Calculated properties

CsIO₆Ti (P312, No. 149), (112̄0) facet, 5.2 Å film
functional: DFT (r2SCAN)
computed band gap: 2.75 eV

CoGeMn (P31m, No. 157), neutral missing Ge atom (next to 6 Co and 3 Mn), 27-atom cell, from the pure elements
functional: DFT (r2SCAN)
remark: doubtful: it relaxed to a cell whose proportions differ from the given one's by over 8%
ΔE_f: 1.75 eV

MgCd3S3Se (P3m1), (11-20) surface, 8.3 Å film
functional: DFT (LDA)
remark: doubtful: it includes the strain energy of another functional's geometry
surface energy per unit area: 0.49 J m⁻²

γ2-Mn5Al8 (R3m), Re substituting for Mn (next to 6 Al and 6 Mn), 1 in 10
functional: DFT (r2SCAN)
unit-cell parameter a: 12.84 Å
unit-cell parameter c: 7.923 Å
average distance from the dopant site to its 12 nearest neighbors: 2.721 Å
change in cell volume per atom: 1.149 %

AgAuCoSn₂ (P3m1, No. 156), (112̄0) facet, 6.5 Å film
functional: DFT (r2SCAN)
computed band gap: 0.00 eV

GeLa₂Rh₃ (P6₃/mmc, No. 194), (101̄0) facet, 9.7 Å film
functional: HISS
computed band gap: 0.00 eV

MgO (Fm-3m), Sr substituting for Mg, 1 in 27
functional: DFT (r2SCAN)
computed max. energy gap near E_F: 5.409 eV
computed E_LUMO − E_HOMO: 5.409 eV
lab value: undoped MgO (Fm-3m): band gap = 7.77 eV (reflectance)

Al₂Co₃Mo (P4/mmm, No. 123), (110) facet, 5.8 Å film
functional: hybrid DFT (HSE06)
work function Φ: 4.59 eV

CoRh₂S₃Se (R3̄m, No. 166)
functional: DFT (PBEsol)
bulk modulus: 150 GPa

MnSe₆Sr₂Ti (P3̄m1, No. 164)
functional: DFT (PBEsol)
electronic density of states near the Fermi level (within about 0.4 eV): 0.419 states/eV per atom
degree of spin polarisation around E_F: 4.60 %
maximum local spin moment: 2.672 Bohr magnetons
magnetocrystalline anisotropy energy E_MCA (positive favors an easy axis): 0.029 meV atom⁻¹
E_MCA/V (easy axis positive): 0.199 MJ/m³
m_L (most magnetic element): 0.039 Bohr magnetons

Ba2FeGe2O7 (P-421m), Ga substituting for Ge, 1 in 8
functional: HISS
computed E_LUMO − E_HOMO: 0.079 eV
total magnetic moment per cell: 17 Bohr magnetons
maximum local spin moment: 3.796 Bohr magnetons

HfSbY, (100) surface slab, about 8 Å thick (on the ordered crystal's own axes)
functional: PBEsol+U+SOC
computed band gap: 0.00 eV

HfSi₂TaW₂ (Fmm2, No. 42)
functional: PET-OMAD-S (machine-learned potential)
heat of formation: -0.44 eV/atom

IrRu₃ (Imm2, No. 44), (100) facet, 6.8 Å film
functional: DFT (LDA)
work function Φ: 4.56 eV

BrCl₄Cs₂GeI (I4mm, No. 107)
functional: DFT (PBEsol)
bulk modulus: 12 GPa

nickel metavanadate (C2/c, No. 15), (001) facet, 10.6 Å film
functional: DFT (r2SCAN)
maximum local spin moment: 1.648 Bohr magnetons

Ni3Si (Pm-3m), Ir substituting for Ni, 1 in 24
functional: hybrid DFT (HSE06)
electronic density of states near the Fermi level (within about 0.4 eV): 0.435 states/eV per atom

IrScY (Pnma, No. 62), (001) facet, 12.8 Å film
functional: DFT (PBEsol)
surface energy per unit area: 1.22 J m⁻²

AsNi₃S, (010) surface slab, about 13 Å thick (on the ordered crystal's own axes), with Te for the outermost S
functional: DFT (PBEsol)
work function Φ: 4.38 eV

Pt₄Si₃Sr₂ (I4̄m2, No. 119), (100) facet, 6.2 Å film
functional: HSEsol
remark: doubtful: it includes the strain energy of another functional's geometry
surface energy per unit area: 1.25 J m⁻²

ordered Mn₃Al₉.₅Ga₀.₅ (Cm, No. 8)
functional: hybrid DFT (HSE06)
electronic density of states near the Fermi level (within about 0.4 eV): 0.318 states/eV per atom
degree of spin polarisation around E_F: -14.22 %
maximum local spin moment: 3.159 Bohr magnetons

AuCu₄Pd₂ (Cmcm, No. 63)
functional: DFT (r2SCAN)
density: 11.80 g/cm^3
mean NN distance: 2.526 Å
unit-cell parameter a: 4.004 Å
unit cell dimension b: 23.24 Å
unit-cell parameter c: 4.018 Å
Au–neighbour distance averaged over the 13 closest atoms: 2.810 Å

SrPo (Fm-3m), (110) surface, 11.9 Å film
functional: hybrid DFT (HSE06)
computed band gap: 1.60 eV

MnSn2SbO8 (Cmmm), neutral Sb-on-Sn antisite, 24-atom cell, from the pure elements
functional: SCAN
remark: doubtful: it includes the strain energy of another functional's geometry
ΔE_f: 1.32 eV